DFT results

| Crystal | Symmetry | Case | Theory | Remark | Result | expt. |
|---|---|---|---|---|---|---|
| Ta2NbN3 | P-62c | - | OFR2 | - | average DOS within approximately ±0.4 eV of the Fermi level 0.130 states/eV per atom; mixing enthalpy with respect to P-62m TaN and P-62m NbN -1.349 meV/atom | - |
| Co2Al3 | P-3m1 | - | AM05 | - | ΔEf -0.43 eV atom⁻¹ | - |
| YTaN2O | Ima2 | - | MACE-MPA-0 (machine-learned potential) | without LO-TO splitting | highest Γ-point phonon frequency 898 cm-1 | - |
| GeSnS2Te2 | P3m1 | - | r²SCAN | doubtful: it includes the strain energy of another functional's geometry | ΔEf -0.20 eV atom⁻¹ | - |
| ZnBe4S2Se3 | Imm2 | - | GGA-PBEsol | - | wavenumber of the lowest-lying optical phonon at the Brillouin zone centre (negative if imaginary) 69.64 cm-1; average ε∞ 6.074; directionally averaged long-wavelength refractive index 2.465 | - |
| Ti3Ir2ZnGaAl2 | Amm2 | - | r²SCAN | - | computed band gap 0.00 eV | - |
| TaPt2Se5Te | Cm | - | HISS | - | computed band gap 0.00 eV | - |
| Sr2Ca2Zn2BiAs3 | Cm | - | GGA-PBEsol | - | computed band gap 0.29 eV | - |
| Sc4ZrTiIn6 | I4/mmm | - | r²SCAN | - | average volume per atom 21.7 A^3/atom | - |
| SiSH2 | Cm | - | rVV10 | - | a-axis lattice constant 5.800 angstrom; b-axis lattice constant 3.349 angstrom; mass density 1.471 g cm⁻³; ⟨dNN⟩ 1.547 angstrom; β (conventional cell) 107.1 degrees | - |
| Na2Hf2O5 | C2/m | - | GGA-PBEsol | - | static k value 9.7 | - |
| Na3AuO | Pm-3m | +3% biaxial strain parallel to (001) | MACE-MPA-0 (machine-learned potential) | - | average volume per atom 21.3 A^3/atom | - |
| SiO2 | P21/c | -0.8% biaxial strain in the (001) plane | r²SCAN | - | static k value 3.9 | unstrained SiO2 (amorphous, silica glass): static permittivity 3.8 (298 K) |
| Mo4AuC2As | P-6m2 | - | GGA-PBEsol | - | electrical resistivity at 300 K 78.5 uOhm cm | - |
| AlPOSe3 | P1 | - | DD-r2SCANH | - | computed band gap 3.62 eV | - |
| K2SnZn2Te4 | C2/m | - | GGA-PBEsol | - | hole conductivity effective mass (directional harmonic mean) 0.485 m_0; polycrystalline shear modulus in the Voigt-Reuss-Hill approximation 12.57 GPa; Hill Young's modulus EH 31.95 GPa; Poisson's ratio (Hill) 0.271; speed of sound (longitudinal, polycrystalline) 2.865 km s⁻¹ | - |
| Ca3N2 (calcium nitride) | C2/m | - | HSE | - | ΔEf -0.70 eV atom⁻¹ | Ca3N2 (Ia-3): formation enthalpy -105 kcal/mol (298 K) |
| L10 MnNi | - | - | DFT-LDA | - | average volume per atom 11.3 A^3/atom | volume 11.89 Å³/atom (diffraction) |
| Hf2NbSe6 | R-3 | - | r2SCAN+D3(BJ) | - | ΔEf -1.31 eV atom⁻¹ | - |
| Ta8Ni3C | P422 | - | r²SCAN | - | average volume per atom 14.8 A^3/atom | - |
| HfGe5N8 | I-4 | - | GGA-PBEsol | - | average volume per atom 12.0 A^3/atom | - |
| TaMoW3 | I4mm | - | GGA-PBEsol | doubtful | ωp ∥ c 5.982 eV | - |
| TiCu | P21/m | constrained to the TiPt lattice | GGA-PBEsol | - | ⟨dNN⟩ 2.662 angstrom; mean Cu-site bond distance (CN = 12) 2.769 angstrom | - |
| Ga3AlPAs3 | Amm2 | +0.75% biaxial strain parallel to (001) | GFN1-xTB (tight binding) | - | average volume per atom 23.2 A^3/atom | - |
| NaLi3HfS4 | P-43m | - | AM05 | - | static k value 6.8 | - |
| Ga2SiS | I-42d | - | PET-OMat-S (machine-learned potential) | - | elastic stiffness c44 47.78 GPa; Poisson's ratio (Hill) 0.239; speed of sound (longitudinal, polycrystalline) 5.446 km s⁻¹; polycrystalline transverse sound velocity 3.191 km s⁻¹; ΘD (elastic) 374.2 K | - |
| Hf3Zr2S6Se4 | P3m1 | at a pressure of 1 GPa | DFT-LDA | doubtful: the gap is so narrow that the bands may be crossed or inverted | computed min. direct gap 0.618 eV | - |
| Ca2Ge4AsP3 | Pm | +4.5% shear strain between [010] and [001] | rev-vdW-DF2 | - | average DOS within approximately ±0.2 eV of the Fermi level 0.063 states/eV per atom; E_strained − E_unstrained 7.919 meV/atom; shear stress 2.559 GPa | - |
| Sr2ZnO2ClBr | I4mm | - | MS1 | - | computed min. direct gap 3.826 eV | - |
| half-Heusler VFeSb | - | uniaxial [001] strain of +1.5%, laterally clamped | PBEsol0 | - | computed band gap 2.02 eV | - |
| Cs2K2ZnBiP | R3m | - | DFT-LDA | - | average volume per atom 39.4 A^3/atom | - |
| Ag2InBS4 | I-4 | - | r²SCAN | without LO-TO splitting | highest Γ-point phonon frequency 596 cm-1 | - |